First-principles data

formula; symmetry; case; measured; theory; remark; result
HfZrGa2; P2_1/c; -; -; GGA-PBEsol; -; volume per atom 18.4 Å3/atom
CrMg6; Fm-3m; -; -; MS-PBEl; not the ground state; formation energy from the elements 0.24 eV per atom
CeCoNiSb2; P4/nmm; -; -; SevenNet-l3i5 (machine-learned potential); -; formation energy from the elements -0.58 eV per atom
Fe3Se4; Fd-3m; -; -; SevenNet-0 (machine-learned potential); not the ground state; "Hill-averaged shear modulus GH 25.66 GPa; polycrystalline Young's modulus (Hill) 64.58 GPa; C11 84.62 GPa; C12 24.48 GPa; C44 23.08 GPa; Voigt-Reuss-Hill Poisson ratio ν_VRH 0.258"
Ru3AlCo3; R3m; uniaxial [0001] strain of -3.6%; -; GGA-PBEsol; not the ground state; avg. transverse strain εT 0.970 %
Pt4CuAl3; P2/m; -; -; HSE; -; "average DOS within approximately ±0.2 eV of the Fermi level 0.217 states/eV per atom; Hill-averaged shear modulus GH 73.90 GPa; polycrystalline Young's modulus (Hill) 197.4 GPa; Voigt-Reuss-Hill Poisson ratio ν_VRH 0.336; isotropic aggregate VP 4.688 km s⁻¹; S-wave velocity of the polycrystalline material 2.331 km s⁻¹"
RbCdCO3H; P-6m2; -; -; SevenNet-0+D3(BJ) (machine-learned potential); without LO-TO splitting; ω_max(Γ) 1548 cm-1
UBi2O6; P-3m1; ε_biax = +3% in the (0001) plane; -; GGA-PBEsol; doubtful; average electron effective mass 4.62 m_e
C8H6N2O2S4; P-1; -; -; r2SCAN+D3(BJ)-ATM; -; formation energy from the elements -0.20 eV per atom
TiCoNi2; P4/mmm; -; -; DFT-LDA; -; "average DOS within approximately ±0.2 eV of the Fermi level 0.947 states/eV per atom; ⟨vF⟩ 1.915 10⁵ m/s; spin polarization ratio near the Fermi energy -37.01 %; largest atomic spin magnetic moment 0.391 μB"
Ti3Ga5; Pmmm; -; -; HSE; -; average DOS within approximately ±0.2 eV of the Fermi level 0.321 states/eV per atom
MnB4 (manganese tetraboride); Pnnm; uniaxial [100] strain of +0.75%; -; GGA-PBEsol; -; "average DOS within approximately ±0.2 eV of the Fermi level 0.198 states/eV per atom; spin polarization ratio near the Fermi energy -11.48 %; largest atomic spin magnetic moment 0.531 μB; energy relative to the unstrained structure 0.459 meV/atom; σ_uniaxial (tensile > 0) 3.660 GPa"
C28H12F4N4O2S2; P-1; pressurized to 2 GPa; -; DFT-LDA; doubtful: the gap is so narrow that the bands may be inverted; harmonic mean of the directional hole effective masses 0.937 m_e
n-butane (C4H10); -; -3.6% biaxial (001) strain at constant perpendicular cell length; -; SCAN0; -; calculated bandgap energy 9.60 eV
WLi6; Fm-3m; -; -; GGA-PBEsol; doubtful: a missing or small moment may come from starting with too little spin, or none; lowest optical-branch frequency at the BZ center (negative for an imaginary mode) -183.9 cm-1
TaTi3P4; C2; pressurized to 12 GPa; -; r²SCAN; -; average DOS within approximately ±0.2 eV of the Fermi level 0.821 states/eV per atom
CdClI; P-1; Cm order with 58% unlike pairs; -; HSE06+D3; -; relative energy vs. C2/m ordering 10.55 meV/atom
NbZrW2C4; P2/m; in the unit cell of HfZrW2C4; -; r²SCAN; -; bulk modulus K 296 GPa
ScIrCoSn; F-43m; -; -; GGA-PBEsol; -; bulk modulus K 176 GPa
CdIn2GeP4; I-42m; -; -; MACE-MPA-0 (machine-learned potential); -; "Hill-averaged shear modulus GH 25.60 GPa; polycrystalline Young's modulus (Hill) 68.07 GPa; C11 89.23 GPa; C12 57.16 GPa; C13 54.82 GPa; C33 87.38 GPa"
Cu2CrSiSe4; Pmn2_1; -; -; GGA-PBEsol; -; formation energy from the elements -0.20 eV per atom
C6H16O14; P-1; -; -; HISS; -; average electron effective mass 0.68 m_e
Ba3RuFe2O9; P-3m1; -; -; GGA-PBEsol; -; formation energy from the elements -1.98 eV per atom
Cd2Pb4I11Br; Pm; -; -; rVV10; without LO-TO splitting; ω_max(Γ) 130 cm-1
LiYO2; P4/nmm; -; LiYO2 (P21/c): volume = 12.87 Å³/atom (diffraction); PET-OMat-S (machine-learned potential); -; volume per atom 12.6 Å3/atom
Sr9Te2SeC9; P-62m; -; -; rSCAN; -; harmonic mean of the directional hole effective masses 0.662 m_e
LuMn6Se8; Fm-3m; -; -; r²SCAN; not the ground state; "C44 7.02 GPa; largest atomic spin magnetic moment 4.471 μB; Voigt-Reuss-Hill Poisson ratio ν_VRH 0.406; isotropic aggregate VP 3.747 km s⁻¹; S-wave velocity of the polycrystalline material 1.494 km s⁻¹; elastic-constant Debye temperature TD 160.7 K"
CaLaGaSi; Amm2; -; -; r²SCAN; -; "average DOS within approximately ±0.2 eV of the Fermi level 0.376 states/eV per atom; ⟨vF⟩ 3.337 10⁵ m/s; Hill-averaged shear modulus GH 37.13 GPa; polycrystalline Young's modulus (Hill) 91.25 GPa; Voigt-Reuss-Hill Poisson ratio ν_VRH 0.229; isotropic aggregate VP 4.889 km s⁻¹"
CsRbF4; I4_1/amd; -; -; GGA-PBEsol; -; "S-wave velocity of the polycrystalline material 1.806 km s⁻¹; elastic-constant Debye temperature TD 224.0 K"
ScSbSe3; -; sheet, +1.6% biaxial strain in its plane; -; PET-OMAD-S (machine-learned potential); -; "energy relative to the unstrained structure 3.582 meV/atom; mean normal membrane stress (tension positive) 1.307 N/m"
CsKZn2Sb2; P-3m1; -; -; PET-OMat-S (machine-learned potential); -; bulk modulus K 23 GPa
In; I4/mmm; +1% uniaxial strain along [001]; unstrained In (I4/mmm): volume = 25.49 Å³/atom (diffraction); r²SCAN; -; volume per atom 26.4 Å3/atom